Calculated properties

CsPbBr3 (I4/mcm), (100) surface, 15.9 Å film by LDA -> mean nearest-neighbour distance 2.995 Å, slab thickness between the outermost nuclei 14.38 Å, shortest interatomic contact 2.762 Å
BiBrO₂Sr (#63) by SevenNet-l3i5 (machine-learned potential) -> mean atomic volume 22.2 A^3/atom; vs expt.: volume = 20.88 Å³/atom (diffraction)
Li₂NaO₂Rb (#31), (100) facet, 5.2 Å film by PBE (remark: doubtful: it includes the strain energy of another functional's geometry) -> surface energy σ 0.37 J/m2
Bi₂K (#141), substitutional Sr on the K site, under +3.6% of biaxial strain in the (001) plane, 25% Sr by LAK (remark: doubtful) -> DOS near EF (about ±0.4 eV) 0.505 states/eV per atom
FeB-type TiSi (Pnma), (001) surface, 9.8 Å film by LDA -> workfunction 4.32 eV
CdPb₄STe₄ (#160), (112̄0) facet, 8.8 Å film by r2SCAN -> valence band maximum below the vacuum level 4.97 eV
BiClNb (#156) by SCAN (remark: doubtful: it includes the strain energy of another functional's geometry) -> formation energy per atom -0.52 eV per atom
In₃PSb₂ (#156) by PET-OMAD-S (machine-learned potential) -> bulk modulus B 46 GPa
As₂Ga₂InP (#156), (112̄0) facet, 4.1 Å film by PBE -> calculated electronic band gap 1.65 eV
ordered Sn₀.₅Si₀.₅O₂ (#113), (100) facet, 6.8 Å film by PET-MAD-S 1.6 (machine-learned potential) -> surface energy σ 1.12 J/m2
Al4PAs3 (Pmm2) by PBEsol -> cell length a 3.980 Å, b-axis lattice constant 7.960 Å, c-axis length 5.624 Å, theoretical density 3.389 g cm⁻³, mean nearest-neighbour distance 2.417 Å, avg. distance from As to its 4 NNs 2.454 Å
ordered Ca₀.₅Sr₀.₅F₂ (#166), neutral F interstitial, 24-atom cell by HSE06@PBE -> calculated widest band gap in the vicinity of the Fermi level 6.565 eV, calculated occupied-unoccupied gap 2.558 eV, net spin magnetization integrated over the cell 1 μ_B, maximum spin magnetic moment on a single atom 0.422 μ_B
MoSTe, substitutional P on the S site in a sheet, 14.3% P by SCAN -> net spin magnetization integrated over the cell 1 μ_B, maximum spin magnetic moment on a single atom 0.179 μ_B
AgAu₄ (#166) by PBEsol -> DOS near EF (about ±0.2 eV) 0.271 states/eV per atom
MnPd4Zn (P21/m), (010) surface, 4.1 Å film by LDA (remark: not the ground state) -> DOS near EF (about ±0.2 eV) 0.429 states/eV per atom, maximum spin magnetic moment on a single atom 4.325 μ_B
CaF2-type NiSi₂, (111) facet, 15.6 Å film by r2SCAN -> surface energy σ 1.13 J/m2
ordered Hf₀.₅Zr₀.₅O₂ (#7), (010) facet, 15.1 Å film by HSE06@PBE -> valence band maximum below the vacuum level 8.21 eV
baddeleyite-type NOTa, (010) facet, 7.6 Å film by HSE06@PBE -> electron affinity χ 2.27 eV
RbCl (Pm-3m), (110) surface, 8.2 Å film by HSE06@PBE -> valence band maximum below the vacuum level 6.45 eV
Al₆CoNi₂ (#162) by AM05 -> DOS near EF (about ±0.4 eV) 0.578 states/eV per atom
Ge₃Pt₂SiZr₂ (#25) by LDA -> DOS near EF (about ±0.4 eV) 0.500 states/eV per atom
Bi₂S₅Sb₂Te (#8) by PBE+D3(BJ) -> avg. distance from Te to its 3 NNs 2.959 Å, avg. distance from S to its 3 NNs 2.790 Å
MoP₂ (#36), (010) facet, 22.3 Å film by r2SCAN -> calculated electronic band gap 0.00 eV; vs expt.: bulk MoP2 (orthorhombic Cmc21): band gap = 0 eV (metallic, no gap)
CoCuSi₄ (#166) by PW91 -> DOS near EF (about ±0.4 eV) 0.289 states/eV per atom
B2 FeRh, (110) facet, 10.5 Å film by PBEsol -> surface energy σ 2.25 J/m2
FeCoO4 (P2/m) by HSE06 -> net magnetic moment μ 0.50 μB per atom
Au₂Ni₃Sn₂ (#12), (001) facet, 15.1 Å film by AM05 -> workfunction 4.16 eV
Hf3ZrO8 (P-42m) by r2SCAN -> cell length a 5.051 Å, c-axis length 5.187 Å, theoretical density 9.470 g cm⁻³, mean nearest-neighbour distance 2.051 Å, avg. distance from Hf to its 4 NNs 2.050 Å
Pd₃Ru (#221) by PBEsol -> mixing energy relative to Pd and Ru in the Fm3̄m structure 179.3 meV atom⁻¹, Hill-averaged Poisson ratio 0.317, polycrystalline longitudinal sound velocity 5.505 km/s, transverse acoustic velocity vT in polycrystalline form 2.851 km/s, ΘD (elastic) 391.7 K
beta-BH₄Na (#137), (001) facet, 5.8 Å film by PBEsol+D3(BJ) -> valence band maximum below the vacuum level 6.67 eV
Bi₂Se₇Sn₄ (#12) by LDA (remark: doubtful: the average over energy may be far from the value at the Fermi level itself, and can even change the other way) -> DOS near EF (about ±0.4 eV) 0.161 states/eV per atom
Al₈TaTi₃ (#44), neutral Ti vacancy defect (site 3 of 3), 24-atom cell by PBEsol -> mean outward NN displacement Δr around the defect -0.021 Å, maximum change in position of a host atom 0.061 Å